Simulation summary

cubic perovskite CsCdF3 (Pm-3m) (+1% uniaxial strain along [110]) was studied in PBE, where its energy relative to the unstrained cell equals 0.350 meV/atom and its uniaxial stress, positive in tension equals 0.591 GPa.
Se (C2/m) (under 3 GPa) was studied in PBE, where its mean Fermi velocity equals 5.662 10⁵ m/s.
Within PET-OMat-S (machine-learned potential), Al3P2Sb (P3m1) is found to have a formation energy of -0.39 eV/atom.
CdSiN2 (P3m1) (at 3 GPa) was studied in WC, where its volume equals 11.8 Å³/atom.
B₂LuS₆Sc (R-3) was studied in PET-OMat-S+D3(BJ) (machine-learned potential), where its elastic constant C44 equals 33.99 GPa, its Poisson's ratio (Hill average) equals 0.324, its longitudinal speed of sound in a polycrystal equals 5.589 km/s, its transverse speed of sound in a polycrystal equals 2.855 km/s and its elastic Debye temperature equals 353.4 K.
CNb₃P₂ (P-3m1) was studied in r2SCAN, where its density of states within about 0.2 eV of the Fermi level equals 0.497 states/eV per atom.
BaTiO2S (P4/mmm) (at 7.5 GPa) was studied in PBE+U, where its volume equals 15.8 Å³/atom.
MgLu2S4 (Fd-3m) (+3.6% biaxial strain in the (001) plane, other dimensions held) was studied in PBEsol (remark: doubtful), where its energy relative to the unstrained cell equals 26.19 meV/atom.
Co₃Ge₂SiZr₃ (P-6) was studied in PBEsol, where its magnetic moment equals 0.07 μB/atom.
Experimentally, AgTh2 (I4/mcm) has a volume of 28.06 Å³/atom (diffraction). AgTh₂ (I4/mcm) was studied in PBEsol, where its volume equals 26.8 Å³/atom.
Within LDA, Au₂ClI (Amm2) is found to have a formation energy of -0.16 eV/atom.
Br₆Cs₃Y (Fm-3m) (under 1.5 GPa) was studied in r2SCAN, where its electron effective mass equals 0.71 m_e.
Within SevenNet-0 (machine-learned potential), PtS (P4₂/mmc) (+2% equibiaxial strain in (001)) is found to have an energy relative to the unstrained cell of 4.784 meV/atom and a mean in-plane stress, positive in tension of 2.060 GPa.
In the lab, unstrained HfS2 (1T, P-3m1) shows a highest zone-centre phonon of 337.4 cm⁻¹ (single crystal, 300 K, Raman scattering). CdI2-type HfS₂ (+1.6% equibiaxial strain in (0001)) was studied in PBE+D3(BJ) (remark: without LO-TO splitting), where its highest zone-center phonon equals 324 cm-1.
C₂SiTa (P6₃mc) was studied in PBE, where its formation energy equals 0.08 eV/atom.
Within PBEsol, RbV2O5 (Pmmn) is found to have a calculated band gap of 0.26 eV.
GeO₄Zn₃ (R3m) was studied in rev-vdW-DF2, where its volume equals 12.6 Å³/atom.
Within r2SCAN, CaCrO₆Y₂ (R-3) is found to have a density of states within about 0.2 eV of the Fermi level of 0.543 states/eV per atom, a spin polarisation near the Fermi level of 100 % and a largest spin moment on one atom of 2.061 μB.
Within r2SCAN, GePd₆Si₂ (P-6) is found to have a lattice constant a of 6.552 Å, a lattice constant c of 3.503 Å, a density of 9.781 g/cm³ and a mean distance to the nearest neighbour of 2.483 Å.
Within SevenNet-l3i5 (machine-learned potential), HfNi₂V (P4/mmm) is found to have an elastic constant C44 of 34.81 GPa, a Poisson's ratio (Hill average) of 0.433, a longitudinal speed of sound in a polycrystal of 4.626 km/s, a transverse speed of sound in a polycrystal of 1.590 km/s and an elastic Debye temperature of 222.5 K.
Within PBE, η2-AlCu is found to have a shortest distance from Cu to another atom of 2.407 Å.
When NSc (rock-salt, Fm-3m) is measured, the smallest direct gap is 2.1 eV. layered hexagonal NSc was studied in GW (G0W0@PBE), where its calculated smallest direct gap equals 2.204 eV.
ISbW (P-6m2) was studied in rev-vdW-DF2, where its density equals 9.934 g/cm³, its mean distance to the nearest neighbour equals 2.810 Å, its lattice constant a equals 3.370 Å, its lattice constant c equals 14.70 Å and its mean distance from the Sb site to its 3 nearest neighbours equals 2.797 Å.
Within SevenNet-0 (machine-learned potential), MoTi (Pm-3m) is found to have a bulk modulus of 193 GPa.